Simulation summary

TaMoSe4 (P-6m2), +2% biaxial strain in the (0001) plane | PBE+D3(BJ) | volume 20.8 Å^3/atom
Li2CdPb (Fm-3m) | PET-OMat-S (machine-learned potential) | volume 20.2 Å^3/atom [measured: volume = 18.71 Å³/atom (diffraction)]